C6H14N4O6 (P21/c): theory against experiment

Volume
- calculated, PET-MAD-S 1.6+D3(BJ) (machine-learned potential): 8.521 Å³/atom
- calculated, rVV10: 8.528 Å³/atom
- calculated, r2SCAN+rVV10: 8.27 Å³/atom
- calculated, r2SCAN+D3(BJ): 8.401 Å³/atom
- calculated, HSE06+D3: 8.603 Å³/atom
- lab: 9.47 Å³/atom (300 K, diffraction)